1. YMoSi (P4/nmm): DFT-r2SCAN (remark: without LO-TO splitting) highest zone-center phonon frequency 347 cm⁻¹
2. Ga3B2P3Sb2 (R3m), +1% biaxial strain in the (0001) plane, other dimensions held: PET-OMAD-S (machine-learned potential) (remark: without LO-TO splitting) highest zone-center phonon frequency 679 cm⁻¹
3. BaCaZnSb₂ (Cmc2₁): DFT-r2SCAN (remark: without LO-TO splitting) highest zone-center phonon frequency 227 cm⁻¹
4. Fr₂KH₃ (I4/mmm): DFT-r2SCAN (remark: without LO-TO splitting) highest zone-center phonon frequency 684 cm⁻¹
5. In₅PAs₄ (I-4): PET-OMAD-S (machine-learned potential) (remark: without LO-TO splitting) highest zone-center phonon frequency 305 cm⁻¹
6. V₃Re (Fm-3m): DFT-PBEsol (remark: without LO-TO splitting) highest zone-center phonon frequency 309 cm⁻¹
7. A15 V₃As (Pm-3n): DFT-HSE06 (remark: without LO-TO splitting) highest zone-center phonon frequency 302 cm⁻¹
8. B8 MgTe, +1.5% biaxial (0001) strain at constant perpendicular cell length: AM05 (remark: without LO-TO splitting) highest zone-center phonon frequency 297 cm⁻¹
9. SrAl2Te4 (P4/nbm), -3% biaxial strain in the (110) plane, other dimensions held: DFT-PBEsol (remark: without LO-TO splitting) highest zone-center phonon frequency 372 cm⁻¹
10. ZnV2O6 (Amm2), -1% biaxial strain in the (001) plane: DFT-r2SCAN (remark: without LO-TO splitting) highest zone-center phonon frequency 1076 cm⁻¹ [observed: unstrained ZnV2O6 (C2/m): highest zone-centre phonon 914 cm⁻¹ (powder, Raman)]
11. NbZr₂C (Cmcm), +3% biaxial (010) strain at constant perpendicular cell length: DFT-r2SCAN (remark: without LO-TO splitting) highest zone-center phonon frequency 448 cm⁻¹
12. Al₂TeSe (R3m): MACE-MPA-0+D3(BJ) (machine-learned potential) (remark: without LO-TO splitting) highest zone-center phonon frequency 402 cm⁻¹
13. LiGaSSe (I2₁2₁2₁), -2% equibiaxial strain in (010): DFT-PBEsol (remark: without LO-TO splitting) highest zone-center phonon frequency 389 cm⁻¹
14. TiTa₂Si₂C₅ (P3m1): DFT-PBEsol (remark: without LO-TO splitting) highest zone-center phonon frequency 780 cm⁻¹
15. AlNbO₄ (F-43m): B1WC (remark: without LO-TO splitting) highest zone-center phonon frequency 1061 cm⁻¹
16. Mg3ZnSi2O8 (Cm), +3% uniaxial strain along [001], other dimensions held: MACE-MPA-0 (machine-learned potential) (remark: without LO-TO splitting) highest zone-center phonon frequency 766 cm⁻¹
17. Ga4NAs3 (Pmm2): DFT-r2SCAN (remark: without LO-TO splitting) highest zone-center phonon frequency 545 cm⁻¹
18. AuGaTe₂ (I-42d): DFT-r2SCAN (remark: without LO-TO splitting) highest zone-center phonon frequency 198 cm⁻¹
19. SnZn₄Se₅ (I-4): DFT-r2SCAN (remark: without LO-TO splitting) highest zone-center phonon frequency 210 cm⁻¹
20. B20 PdAl, -1% equibiaxial strain in (001): DFT-r2SCAN (remark: without LO-TO splitting) highest zone-center phonon frequency 351 cm⁻¹
21. Ir₅Si (Cmmm): DFT-PBEsol (remark: without LO-TO splitting) highest zone-center phonon frequency 252 cm⁻¹
22. Na₂GeN₂ (I4/mmm), -1.5% equibiaxial strain in (100): CHGNet 0.3.0 (machine-learned potential) (remark: without LO-TO splitting) highest zone-center phonon frequency 879 cm⁻¹
23. Cr3Si (Pm-3n): PET-OMat-S (machine-learned potential) (remark: without LO-TO splitting) highest zone-center phonon frequency 411 cm⁻¹
24. CsRb2InI6 (R3): DFT-PBEsol (remark: without LO-TO splitting) highest zone-center phonon frequency 131 cm⁻¹
25. CsRbCd₂P₂ (P4mm), +0.8% equibiaxial strain in (001): DFT-r2SCAN (remark: without LO-TO splitting) highest zone-center phonon frequency 240 cm⁻¹
26. HfNb2CN2 (I4mm): MACE-MPA-0 (machine-learned potential) (remark: without LO-TO splitting) highest zone-center phonon frequency 573 cm⁻¹
27. H₅NBr₂ (Imm2), under 4 GPa pressure: rVV10 (remark: without LO-TO splitting) highest zone-center phonon frequency 3143 cm⁻¹
28. BaMgCu₂ (R3m): DFT-HSE06 (remark: without LO-TO splitting) highest zone-center phonon frequency 223 cm⁻¹
29. Ba₂MgCu (R3m): DFT-r2SCAN (remark: without LO-TO splitting) highest zone-center phonon frequency 211 cm⁻¹
30. Sr₄GeTeI₂ (P2/m), -3% uniaxial deformation along [100]: DFT-PBEsol (remark: without LO-TO splitting) highest zone-center phonon frequency 165 cm⁻¹
31. Ga₅As₃Sb₂ (R3m): PET-MAD-S 1.6+D3(BJ) (machine-learned potential) (remark: without LO-TO splitting) highest zone-center phonon frequency 271 cm⁻¹
32. Cd₄Mg₃Se₂Te₅ (R3m), in the Hg₄Mg₃Se₂Te₅ lattice: DFT-PBEsol (remark: without LO-TO splitting) highest zone-center phonon frequency 295 cm⁻¹